Computed values

Compound; Symmetry; experiment; Theory; Result
chalcopyrite silver aluminum disulfide; -; band gap 3.13 eV (single crystal, room-temperature gap); DFT-HSE06; calculated band gap 3.2 eV
Ba1 O4 Zn3; P21/m; -; r²SCAN+rVV10; formation energy -1.9 eV/atom
Fe1 Li1 Mo3 O8 Zn1; R3m; -; DFT-r2SCAN; calculated least direct gap 0.18 eV
Ru3 Si4(103) surface; I4122; -; DFT-r2SCAN; surface energy 1.1 J/m2